{"formula": "rutile GeO2", "case": "neutral hydrogen interstitial, 24-atom simulation cell, Ge-rich chemical potentials", "xc": "PBEsol", "formation energy [eV]": 1.61}
{"formula": "BaSrTiSnO6", "sg": "F-43m", "case": "lanthanum atom occupying a barium lattice site, substituted fraction x = 1/4", "xc": "LDA", "remark": "doubtful", "substitution energy [eV]": -0.18}
{"formula": "CdZnTe2(11-20) slab", "sg": "P3m1", "case": "film 11.3 angstroms in thickness", "xc": "WC", "remark": "doubtful: it includes the strain energy of another functional's geometry", "surface energy [J/m2]": 0.24}
{"formula": "Pb3GeSe4", "sg": "I4/mmm", "xc": "LDA", "volume [Å³/atom]": 25.9}
{"formula": "Hf4SnGeSi2O16", "sg": "P-4m2", "xc": "PBE", "hole mass (harmonic mean over directions) [m_e]": 2.774}
{"formula": "TiN", "case": "(110)-cut slab, about 8 Å thick, with hafnium in place of the outermost titanium", "xc": "PBE", "mean distance to the nearest neighbour [Å]": 2.108, "height between the outermost atoms [Å]": 6.263, "distance from a replaced site to the nearest atom of the rest of the film [Å]": 2.132}
{"formula": "MgAl2", "sg": "P-3m1", "case": "neutral Mg interstitial, 24-atom cell, Al-rich", "xc": "revPBE", "remark": "doubtful: it includes the strain energy of another functional's geometry", "formation energy [eV]": 3.59}
{"formula": "bronze-phase TiO2(100) slab", "case": "film 11.7 angstroms in thickness", "xc": "Buckingham (force field)", "surface energy [J/m2]": 1.20, "experiment": "TiO2 (rutile, P42/mnm): mean surface energy 2.2 J/m² (anhydrous surface)"}
{"formula": "LuYO3(11-20) slab", "sg": "P3m1", "case": "film 7.2 angstroms in thickness", "xc": "PBE", "ionization energy [eV]": 4.48}
{"formula": "α-GeSe", "case": "2D sheet, layer count 2", "xc": "HSE06@PBE", "ionization energy [eV]": 4.81, "experiment": "GeSe (orthorhombic layered, Pnma): ionisation energy 5.48 eV (XPS)"}
{"formula": "GeSb2S2Te2", "sg": "R3m", "case": "2D sheet, layer number N = 1", "xc": "optB88-vdW", "remark": "doubtful: it includes the strain energy of another functional's geometry", "formation energy [eV/atom]": -0.20}
{"formula": "SbVSe4(110) slab", "sg": "Imma", "case": "film 10.3 angstroms in thickness", "xc": "PBE", "remark": "doubtful: it includes the strain energy of another functional's geometry", "surface energy [J/m2]": 0.14}